DFT-PBEsol run on BaHBrCl [Pm], +1% biaxial strain in the (001) plane finished: εs = 9.0
DFT (r2SCAN) run on cubic aluminium arsenide, -1% biaxial strain in the (111) plane (remark: without LO-TO splitting) finished: highest phonon wavenumber at q = 0 (without LO–TO splitting) = 365 1/cm [experiment: unstrained AlAs (zinc blende, F-43m): highest zone-centre phonon = 363 cm⁻¹ (Raman)]
DFT (r2SCAN) run on BiLa₄AsSb₂ [P2/m] finished: calculated bandgap = 0.00 eV
SCAN+rVV10 run on Mo₃AsP₂ [P-62c] finished: electronic density of states near the Fermi level (within about 0.4 eV) = 0.387 states/eV per atom, ΔH_mix relative to MoP (P-6m2) and MoAs (P-6m2) = 16.89 meV atom⁻¹
DFT (r2SCAN) run on SrGa2Ge2 [P-3m1] finished: mean atomic volume = 23.2 A^3/atom
hybrid DFT (HSE06) run on Na₂H₂ClF₃ [Pm], +3% biaxial strain in the (001) plane finished: maximum first-shell Na–neighbour separation r_max = 2.947 Å, ε⊥ (normal to the (001) plane) = -1.804 %
DFT (r2SCAN) run on AgNaF₂ [R-3m] (remark: doubtful) finished: mh* (harmonic average over directions) = 1.455 m₀
DFT-PBEsol run on W2Al2S5O3 [P1] finished: bulk elastic modulus = 115 GPa
hybrid DFT (HSE06) run on ordered Hf₀.₅Zr₀.₅O₂ [P-4m2], at 2.5 GPa finished: calculated smallest direct gap = 5.830 eV
DFT (r2SCAN) run on Sr4Pt [P2/m] finished: electronic density of states near the Fermi level (within about 0.2 eV) = 0.678 states/eV per atom, GH = 7.83 GPa, Young's modulus (Voigt–Reuss–Hill average) = 20.14 GPa, polycrystalline Poisson's ratio ν (Hill average) = 0.286, longitudinal sound velocity vl (polycrystalline) = 2.582 km s⁻¹, polycrystalline transverse sound velocity = 1.414 km s⁻¹
DFT (LDA) run on AlYF₆ [Fm-3m] finished: calculated bandgap = 7.29 eV
DFT-PBEsol run on TiAuSi2 [P4/mmm], on the lattice of TiAuAl2 finished: ρλ perpendicular to the c-axis = 12.08 10⁻¹⁶ Ω m², ρ0 × λ (∥ c) = 9.411 10⁻¹⁶ Ω m²
DFT (r2SCAN) run on LuAuO2 [P63/mmc] finished: heat of formation = -2.43 eV atom⁻¹
DFT (r2SCAN) run on wolframite-type ScTaO4 [P2/c], +2% uniaxial strain along [100], other dimensions held finished: average distance from each atom to its closest neighbor = 1.961 Å, shortest bond length from Sc to its first coordination sphere = 2.097 Å, maximum first-shell Sc–neighbour separation r_max = 2.198 Å
DFT (r2SCAN) run on CdZn4Se4Te [Imm2] finished: softest optical mode frequency at q = 0 (negative if unstable) = 36.17 1/cm
hybrid DFT (HSE06) run on Rb2V2Br5Cl [Amm2] (remark: not the ground state; doubtful: it includes the strain energy of another functional's geometry) finished: ΔH_mix relative to RbVBr₃ (P63/mmc) and RbVCl₃ (P63/mmc) = -12.42 meV atom⁻¹
PET-OMat-S (machine-learned potential) run on Pb₅MgSSe₅ [P2/m], +1.5% biaxial strain in the (001) plane finished: mean atomic volume = 28.4 A^3/atom
DFT-PBEsol run on ordered AlP₀.₆Sb₀.₄ [R3m], on the lattice of Ga5P3Sb2 (remark: without LO-TO splitting) finished: highest phonon wavenumber at q = 0 (without LO–TO splitting) = 448 1/cm
DFT-PBEsol run on ordered Mg₀.₅Zn₀.₅In₂O₄ [R3m] finished: calculated bandgap = 1.22 eV
Hartree-Fock+SOC run on Tl2BaSn2Te4 [C2/m], +3% uniaxial strain along [010], other dimensions held finished: calculated smallest direct gap = 4.653 eV
hybrid DFT (HSE06) run on CuAg2C3N3S3 [Cm] finished: average distance between each Cu atom and its closest neighbour = 1.938 Å, average distance between each Ag atom and its closest neighbour = 2.219 Å
DFT (r2SCAN) run on copper aluminium disulphide [P3m1] finished: maximum zone-centre phonon frequency ω_max of the modelled cell = 535.7 1/cm
DFT (r2SCAN) run on WTa₃Si₂ [Fmm2] finished: electron-phonon resistivity at 300 K = 45.4 uOhm cm
DFT-PBEsol run on ordered SrMg₀.₅Zn₀.₅ [P4/mmm] finished: electronic density of states near the Fermi level (within about 0.2 eV) = 0.751 states/eV per atom, mean Fermi velocity ⟨vF⟩ = 4.300 10⁵ m/s, GH = 14.56 GPa, Young's modulus (Voigt–Reuss–Hill average) = 36.31 GPa, elastic stiffness coefficient c11 = 39.01 GPa, elastic stiffness coefficient c12 = 15.35 GPa
MS-PBEl run on cubic Laves phase Pt₂Na (remark: doubtful) finished: electronic density of states near the Fermi level (within about 0.2 eV) = 0.386 states/eV per atom
DFT-PBEsol run on Pt₃Ru [P4/mmm] finished: electronic density of states near the Fermi level (within about 0.2 eV) = 1.296 states/eV per atom, mean Fermi velocity ⟨vF⟩ = 3.658 10⁵ m/s, direction-averaged ωp = 7.077 eV, basal-plane Drude plasma energy ħω_p = 7.573 eV, unscreened plasma frequency along c = 5.962 eV, directionally averaged resistivity–mean free path product = 5.288 10⁻¹⁶ Ω m²
PET-MAD-S 1.6 (machine-learned potential) run on K2HgSnSe4 [I-42m], +3% biaxial strain in the (001) plane, other dimensions held finished: E_strained − E_unstrained = 7.219 meV atom⁻¹, mean biaxial stress (tension positive) = 1.256 GPa
hybrid DFT (HSE06) run on Sn₂HgSe₂Te [P3m1], on the lattice of PbSn2Se2Te (remark: doubtful: a control may not isolate what it is meant to, or may not be quite as described) finished: calculated smallest direct gap = 1.113 eV
DFT (r2SCAN) run on Ta3In [P4/mmm] finished: unit-cell parameter a = 3.432 Å, lattice parameter c = 6.355 Å, mass density = 14.59 g/cm^3, average distance from each atom to its closest neighbor = 2.868 Å
DFT-PBEsol run on InB₄NAs₄ [R3m], +1.2% biaxial strain in the (10-10) plane finished: softest optical mode frequency at q = 0 (negative if unstable) = 64.11 1/cm
DFT-PBEsol run on Ag2NaLiZn2Se4 [C222] finished: electron band mass = 0.19 m₀
vdW-DF-cx run on Mg3NSb [Pm-3m] finished: mean atomic volume = 16.9 A^3/atom